Task: estimate the r²SCAN+rVV10 result for PdPtBi4 (P4/mmm).
Answer: width of the spectral range with hyperbolic behavior 0.00 eV, CIELAB chroma 6, lightness index L* 79, redness (a*) 2, yellowness (b*) -6 and minimum plasma energy over polarizations 5.53 eV

Task: estimate the r²SCAN+rVV10 result for CsScI₃ (P6₃/mmc, no. 194).
Answer: E$_{f}$ -1.54 eV atom⁻¹

Task: estimate the anisotropic Eliashberg theory in PBEsol result for ThIrIn$_{5}$ intermetallic (P4/mmm).
Answer: T$_{c}$ (aniso. Eliashberg) 0.1 K

Task: estimate the r²SCAN+U result for Li3MnOF3 (Pmmn).
Answer: total magnetic moment per atom 0.00 μ_B/atom

Task: estimate the r²SCAN+rVV10 result for Ta$_{4}$Sc$_{2}$O$_{2}$Se$_{11}$ (P$\bar{3}$m1).
Answer: volume 19.9 A^3/atom

Task: estimate the r2SCAN result for Y2(SO4)3 (Pbcn).
Answer: crystal density 2.80 g/cm^3, energy above the convex hull of competing phases -107 meV per atom and E$_{coh}$ 5.33 eV atom⁻¹
Experiment gives Y2(SO4)3 (phase not stated) a density of 2.606 g/cm³.

Task: estimate the HSE06 result for YAuO$_{2}$ (yttrium gold oxide) (P6$_{3}$/mmc).
Answer: calculated VBM–CBM gap 3.65 eV

Task: estimate the a learned potential, on a structure that the potential relaxed and DFT didn't result for LiNb$_{2}$N$_{3}$ (lithium niobium nitride) (Immm).
Answer: volume of the MLFF-optimized structure without DFT optimization 9.87 A^3/atom, ΔE$_{f}$ with both energy and relaxation from an ML potential instead of DFT -1.145 eV atom⁻¹ and energy relative to competing phases from a machine-learning potential, on a geometry optimized with the potential but not with DFT 12 meV per atom

Q: What does r²SCAN+rVV10 give for LuIrSn intermetallic (P$\bar{6}$2m)?
A: The spin polarization P of the electric current (P < 0 for minority spin) is 0.0 %, the rms Fermi velocity is 4.36 10⁵ m/s, the minimum plasma frequency over all directions is 3.03 eV, the resistivity–MFP product is 16.9 10⁻¹⁶ Ω m², the best-axis ρλ product is 9.9 10⁻¹⁶ Ω m² and the highest ρλ among the transport axes is 26.2 10⁻¹⁶ Ω m².

Q: What does PBEsol, harmonic give for HfBeSi (hafnium beryllium silicide) (P6$_{3}$/mmc) (element: Hf)?
A: The lowest non-acoustic phonon frequency at Γ using the PBEsol functional (negative values denote imaginary modes) is 133 cm-1, the highest zone-centre vibrational frequency in PBEsol neglecting LO–TO splitting is 689 cm-1, the minimum phonon wavenumber over wave vectors that double the unit cell (DFT-PBEsol, negative when imaginary) is 90 cm-1, the most negative imaginary-mode wavenumber calculated with the PBEsol functional (0 if none) is 0 cm-1, the maximum lattice vibrational frequency at the PBEsol level is 723 cm-1 and the centroid of the PBEsol phonon density of states is 345 cm-1.

Q: What does rev-vdW-DF2 give for Ti$_{2}$WS$_{8}$ (titanium tungsten sulfide) (Pm)?
A: The volume is 18.8 A^3/atom.

Task: estimate the an optimally tuned hybrid (PBE-based, with a spin-orbit correction) result for AlCaGeH (P3m1).
Answer: calculated energy difference ΔE$_{g}$ between the smallest direct and fundamental band gaps using the optimally tuned (OT) hybrid 0.82 eV

Q: What does r²SCAN+rVV10 give for ScCs$_{2}$BrF$_{4}$ (P4/mmm)?
A: The E$_{f}$ is -3.47 eV atom⁻¹.

Task: estimate the r²SCAN+rVV10 result for CeZr$_{2}$O$_{6}$ (cerium zirconium oxide) (Immm).
Answer: total magnetic moment per atom 0.00 μ_B/atom

Task: estimate the r2SCAN result for PbSiTeO$_{6}$ (P312).
Answer: electron effective mass 0.52 m₀

Task: estimate the PBE result for Ca$_{3}$Al$_{4}$Si$_{2}$ (calcium aluminum silicide) (P$\bar{3}$m1).
Answer: crystal density 2.34 g/cm^3, energy above the convex hull of competing phases 59 meV per atom, E$_{coh}$ 3.49 eV atom⁻¹ and D(E$_{F}$) 0.28 per eV per atom

Q: What does r2SCAN give for AcSnO2Br (I4mm)?
A: The volume is 22.2 A^3/atom.

Task: estimate the r2SCAN result for YBiCu₂S₄ (P2/m, no. 10).
Answer: ε$_{inf}$ 11.99, minimum optical vibrational frequency -32 cm-1 and highest Γ-point phonon frequency including LO–TO splitting 328 cm-1

Task: estimate the r2SCAN result for ordered Na$_{0.5}$Li$_{0.5}$SiC$_{2}$ (P3m1).
Answer: volume 16.6 A^3/atom

Task: estimate the r2SCAN result for K$_{3}$Li$_{2}$Au intermetallic (P4/nmm).
Answer: width of the spectral range with hyperbolic behavior 0.00 eV, CIELAB chroma 8, lightness index L* 92, redness (a*) -1, yellowness (b*) 8 and minimum plasma energy over polarizations 3.90 eV

Task: estimate the r2SCAN result for Ba$_{2}$Ca$_{2}$Ni$_{3}$C$_{5}$ (barium calcium nickel carbide) (C2/m).
Answer: negative of the ratio of the real to the imaginary part of the permittivity at 532 nm 0.00, reflectance R at λ = 532 nm 33 % and T$_{vis}$ (daylight, 10 nm thick film) 47 %

Task: estimate the r²SCAN+D4 result for AgOCN (P21/m).
Answer: E$_{f}$ -0.29 eV atom⁻¹
Measurements on it find a formation enthalpy of -0.2472 eV/atom (compiled standard thermodynamic table).

Task: estimate the r2SCAN result for Nb5N7 (C2/m).
Answer: E$_{f}$ -1.12 eV atom⁻¹

Q: What does vdW-DF-cx give for AuCl (P42/ncm)?
A: The E$_{f}$ is -0.22 eV atom⁻¹.
Measurements on AuCl (orthorhombic) find a formation enthalpy of -35 kJ/mol (298.15 K).